In experiments on Ti2S (Pnnm), the volume is 14.72 Å³/atom (diffraction). DFT (PBEsol) gives Ti2S (P63/mmc) a volume per atom of 16 Å^3/atom. PET-MAD-S 1.6+D3(BJ) (machine-learned potential) predicts that Sb4S3SeTe2 (R3m) (+5.4% [11-20]/[1-100] shear strain) (remark: without LO-TO splitting) has a maximum zone-center phonon frequency (no LO-TO splitting) of 268 cm^-1. When NbNO (P21/c) is measured, the volume is 10.65 Å³/atom (diffraction). r2SCAN meta-GGA gives NbNO (I41md) a volume per atom of 13 Å^3/atom. r2SCAN meta-GGA gives GaLi2BTe4 (I-4) a minimum optical phonon frequency ω_min at the Γ point (imaginary modes negative) of 54.61 cm^-1, an average high-frequency dielectric constant of 6.936, a n_∞ (orientational average) of 2.634 and an extraordinary minus ordinary refractive index of 0.092. r2SCAN meta-GGA gives CuAlTe2 (R-3m) an E_f of -0.2 eV per atom. r2SCAN+SOC predicts that Mg2ZrPt4Ge (P4/mmm) has an E_f of -0.7 eV per atom. rVV10 gives AsSbSeTe2 (C2/m) a volume per atom of 30 Å^3/atom. DFT (PBEsol) predicts that SnGa3 (Pm-3m) has an E_f of 0.0 eV per atom. DFT (PBEsol) predicts that AgNi5 (Cmmm) has an incompressibility of 201 GPa. OFR2 gives Hf2Zr3Rh (R-3m) an E_f of -0.2 eV per atom. r2SCAN meta-GGA predicts that TiSTe (P-6m2) (under 6 GPa) has a magnetic moment of 0.0 μB/atom. vdW-DF3-opt1 gives PtAlF6 (C2/m) (remark: doubtful: it includes the strain energy of another functional's geometry) an E_f of -2.3 eV per atom. In the lab, AgAlS2 (chalcopyrite, I-42d) shows a refractive index of 2.3. r2SCAN+D4 predicts that silver aluminum sulfide (Pna21) has a minimum optical phonon frequency ω_min at the Γ point (imaginary modes negative) of 35.95 cm^-1, an average high-frequency dielectric constant of 5.250 and a n_∞ (orientational average) of 2.291. HSE06 hybrid DFT predicts that HgCd4S4Te (Imm2) ((001)-plane biaxial strain: -2%) has a longest S bond length in the first coordination shell of 2.568 Å and a lattice strain perpendicular to the (001) planes of 2.841 %. r2SCAN+D3(BJ) predicts that WRb2OCl5 (I4mm) (uniaxial strain ε = -0.75% along [001]) has a density of states within about 0.2 eV of the Fermi energy of 0.429 states/eV per atom, a strain-induced change in total energy of 0.105 meV atom⁻¹ and a uniaxial stress σ (positive in tension) of -0.144 GPa. HISS predicts that Zn3MgS2Se2 (R-3m) (lattice parameters set to MgCd3S2Se2 values) has a theoretical band gap of 0.7 eV. PET-OMAD-S (machine-learned potential) predicts that Mg3Zn4S5Se2 (R3m) has a Voigt–Reuss–Hill shear modulus of 22.17 GPa, an aggregate Young's modulus Y (VRH) of 59.43 GPa, a second-order elastic constant C11 of 95.06 GPa, a second-order elastic constant C12 of 47.79 GPa, a second-order elastic constant C13 of 39.30 GPa and a second-order elastic constant C33 of 115.3 GPa. r2SCAN meta-GGA gives LaCoNiAs2 (I-4m2) (-3% uniaxial strain along [001], other dimensions held) (remark: doubtful: it relaxed to a cell whose proportions differ from the given one's by over 8%) a minimum optical phonon frequency ω_min at the Γ point (imaginary modes negative) of 108.8 cm^-1. HSE06 hybrid DFT gives GeSiC (P3m1) (uniaxial strain ε = -1% along [0001]) a volume per atom of 14 Å^3/atom. GFN1-xTB (tight binding) gives Al2GaP3 (Imm2) ((001)-plane biaxial strain: +3%) a volume per atom of 22 Å^3/atom. DFT (PBEsol) gives Al4Pd2Zn (Cmmm) a theoretical band gap of 0.0 eV. r2SCAN meta-GGA predicts that Ga2AgSc3 (P4/mmm) has a cell parameter a of 3.358 Å, a lattice parameter c of 10.16 Å, a mass density of 5.536 g/cm^3 and a mean nearest-neighbour (NN) spacing of 2.901 Å. DFT-LDA predicts that Rh3Al5 (P-6m2) has a volume per atom of 14 Å^3/atom. HSE06 hybrid DFT gives Cu2ZrHf (P4mm) a theoretical band gap of 0.0 eV.